Calculations on copper germanium telluride in Cc with HSE06 hybrid DFT (remark: doubtful) yield a theoretical smallest direct gap of 0.311 eV.
Calculations on SnSb2Te4 in R-3m (uniaxial strain ε = -0.75% along [1-100]) with HSE06 hybrid DFT yield a theoretical smallest direct gap of 0.504 eV.
Calculations on VNi7 in Fm-3m with DFT (PBEsol) yield a density of states within about 0.2 eV of the Fermi level of 1.268 states/eV per atom, a spin polarisation near the Fermi level of -39.21 %, a largest spin moment on one atom of 0.581 μB, a shear modulus (Hill average) of 103.5 GPa, a Young's modulus (Hill average) of 270.6 GPa and an elastic constant C11 of 314.0 GPa.
Calculations on KAcFeH6 in P3m1 with HSE06 hybrid DFT yield an electron effective mass of 1.17 electron masses.
With HISS, we obtain for Re3Si in Pm-3n (remark: without LO-TO splitting) a highest zone-center phonon of 315 cm⁻¹.
Calculations on ZrPdAuTl in F-43m with r2SCAN meta-GGA yield an elastic constant C44 of 54.06 GPa and a Poisson's ratio (Hill average) of 0.442.
With SCAN+rVV10, we obtain for Cd4SnSe5 in I-4 (remark: doubtful) a hole mass (harmonic mean over directions) of 5.739 m_e.
With r2SCAN meta-GGA, we obtain for Sc4C3 in I-43d (+1% (001) biaxial strain) an energy relative to the unstrained cell of 1.844 meV/atom and a mean in-plane stress, positive in tension of 2.234 GPa.
With vdW-DF2, we obtain for CdHg2ZnTe4 in R3m an elastic constant C44 of 9.48 GPa, a Poisson's ratio (Hill average) of 0.334, a longitudinal speed of sound in a polycrystal of 2.686 km/s, a transverse speed of sound in a polycrystal of 1.340 km/s and an elastic Debye temperature of 132.6 K.
Calculations on Co5Ga4Al in P4/mmm (uniaxial strain ε = -0.75% along [110]) with PET-OMat-S (machine-learned potential) yield an energy relative to the unstrained cell of 0.361 meV/atom and a uniaxial stress, positive in tension of -1.281 GPa.
With r2SCAN meta-GGA, we obtain for Cu2HfZr2S8 in C2/m a theoretical band gap of 0.00 eV.
With MACE-MPA-0 (machine-learned potential), we obtain for Cu2ZnTiTe4 in Aem2 (remark: without LO-TO splitting) a highest zone-center phonon of 245 cm⁻¹.
Calculations on Ag2InSbSe4 in Aem2 with HSE06 hybrid DFT yield a density of 5.524 g/cm³, a mean distance to the nearest neighbour of 2.605 Å, a lattice constant a of 8.286 Å, a lattice constant b of 8.348 Å and a lattice constant c of 13.35 Å.
With rev-vdW-DF2, we obtain for MnFeS2 in P-4m2 (remark: doubtful) a lowest optical phonon at the zone centre (negative if imaginary) of 201.8 cm⁻¹.
Calculations on MgCd3Se2Te2 in Cmm2 with DFT (PBEsol) yield a formation energy of -0.59 eV per atom.
As measured, AgGaO2 (R-3m) has an optical gap of 2.38 eV (optical onset). With optB88-vdW, we obtain for α-silver gallium oxide in R-3m a theoretical band gap of 0.54 eV.
With PBEsol+SOC, we obtain for Nb3Mo2Cu in P4/mmm a theoretical band gap of 0.00 eV.
Calculations on Cu3AgPb2S4Se2 in P1 with PET-OMat-S (machine-learned potential) yield a volume of 23.7 Å³ per atom.
Calculations on Sr2ZrBiO6 in P21/c with MACE-MPA-0 (machine-learned potential) yield a shear modulus (Hill average) of 61.87 GPa, a Young's modulus (Hill average) of 159.0 GPa, a Poisson's ratio (Hill average) of 0.285, a longitudinal speed of sound in a polycrystal of 5.743 km/s, a transverse speed of sound in a polycrystal of 3.148 km/s and an elastic Debye temperature of 421.8 K.
Calculations on MgLa2CoC in P4/mmm (at 6 GPa) with r2SCAN meta-GGA yield a theoretical band gap of 0.00 eV.
Calculations on Pb3Mg2S4Se in R3m with DFT (PBEsol) yield a formation energy of -0.85 eV per atom.
With MACE-MPA-0 (machine-learned potential), we obtain for SrPbSn2O6 in P4/nbm a volume of 13.8 Å³ per atom.
With MACE-MPA-0 (machine-learned potential), we obtain for Na2YSbTe4 in P2/m a formation energy of -0.92 eV per atom.
Calculations on Ru6Co in R-3m (at a pressure of 1.5 GPa) with DFT (PBEsol) yield a lattice constant a of 4.172 Å, a lattice constant c of 19.06 Å, a density of 11.54 g/cm³, a mean distance to the nearest neighbour of 2.448 Å and a mean distance from the Ru site to its 8 nearest neighbours of 2.601 Å.